Simulation summary

At the r2SCAN level, a (111)-oriented surface of Y2Hf2O7 pyrochlore shows a surface formation energy of 1.1 J/m².
At the r2SCAN level, a neutral vacant lanthanum site (VLa) in La4CuAu2As8 [#3] shows a change in net magnetic moment per vacancy of 0.00 Bohr magnetons.
According to r2SCAN, Co3Al4 [#230] has a volume of 13 Å³ per atom.
At the r²SCAN+rVV10 level, Na2Sr3LaCuZn4Si5 [#186] shows a modulus of rigidity of 41 GPa and a Young's modulus of 96 GPa.
According to r²SCAN+rVV10, KCuHfS3 [#63] has a volume of 21 Å³ per atom.
At the r²SCAN+rVV10 level, a (010)-oriented surface of PtAg2 [#63] shows a surface formation energy of 1.4 J/m².
At the r²SCAN+rVV10 level, a (111)-oriented surface of Ag2HgSiO4 [#42] shows a surface formation energy of 0.8 J/m².
According to r²SCAN+U, Ca2FeScO6 [#14] has a compression modulus of 166 GPa.
According to r2SCAN, a (110)-oriented surface of ZrIr [#63] has an E_vac − EF of 4.1 eV.
According to r²SCAN+rVV10, against HSE06's band edges, an indium substitutional on tin (InSn) in Mg3HfSn4I18 [#143] (remark: relaxed again to a c axis 10% shorter than its try's) has an acceptor level above the VBM of 1.32 eV.
According to r2SCAN, CsCu2S2 [I4/mmm] has a compression modulus of 43 GPa.
According to r²SCANh, RuZn16Ge8Si7As32 [#81] has a net magnetization of 0.0 μB per atom.
According to r²SCAN+rVV10, K3Li2Ag4Sb3S12 [#82] has a volumetric mass density of 3.75 g/cc and a crystal binding energy relative to isolated atoms of 3.33 eV per atom.
According to r2SCAN, Hf9C4N6 [#2] has a modulus of rigidity of 184 GPa and a Young's modulus of 440 GPa.
According to r2SCAN, a (0001)-oriented surface of Hf2Zr2Hg2C3 [#164] has an E_vac − EF of 4.1 eV.
At the r2SCAN level, the (001) surface of WRu2Os [Cmcm] shows a surface formation energy of 2.7 J/m².
At the HSE06 level, MgNb2O6 [P-3] shows a theoretical Eg^dir of 5.16 eV. As measured, MgNb2O6 (Pbcn) has an optical gap of 4.2 eV (single crystal, 15 K, optical absorption edge).
At the r²SCAN+rVV10 level, the (211) surface of Y2Pd2O7 [Fd-3m] (remark: may be polar) shows a surface formation energy of 2.3 J/m².
At the r²SCAN+D4 level, GaAl2Te3 [#36] shows a volumetric mass density of 4.42 g/cc and a decomposition energy ΔEd (compound minus competing phases) of 2 meV/atom.
At the r2SCAN level, KNa11Rh6F36 [#150] (remark: the magnetic order is undecided) shows a net magnetization of 0.0 μB per atom.
At the r2SCAN level, Pd4Al3Ge [#229] shows a compression modulus of 165 GPa.
According to r2SCAN, Ba5Pt2Ga2O5 [#123] has a formation energy from the elements of -2.1 eV per atom.
According to r2SCAN, LaCu3O4 [Pm-3n] has a net magnetization of 0.0 μB per atom.
At the r²SCAN+rVV10 level, BaHfSe2 [#194] (remark: the magnetic order is undecided) shows a net magnetization of 0.1 μB per atom.
According to r²SCAN+rVV10, MgV2O6·2H2O [#12] has a formation energy from the elements of -2.0 eV per atom.
At the r2SCAN level, ZnSnO2 [#58] shows a volumetric mass density of 5.06 g/cc, a decomposition energy ΔEd (compound minus competing phases) of 98 meV/atom and a crystal binding energy relative to isolated atoms of 4.02 eV per atom.
According to r2SCAN, RbAlW2O8 [#164] has a formation energy from the elements of -2.6 eV per atom.
At the r²SCAN+U level, NbVO4 [P21/c] shows a formation energy from the elements of -2.8 eV per atom.
At the r²SCAN+U level, MnTiO4 [#13] shows a theoretical bandgap of 1.9 eV.
At the HSE06 level, AlIrCl6 [#146] shows a theoretical Eg^dir of 3.87 eV and a theoretical electronic band gap Eg with SOC included of 3.78 eV.
According to HSE06, BaAgCuGeS4 [C2] has a theoretical bandgap of 1.8 eV.
According to r²SCAN+rVV10, a (21-30)-oriented surface of GeSi3C4 [#186] has a surface formation energy of 3.5 J/m².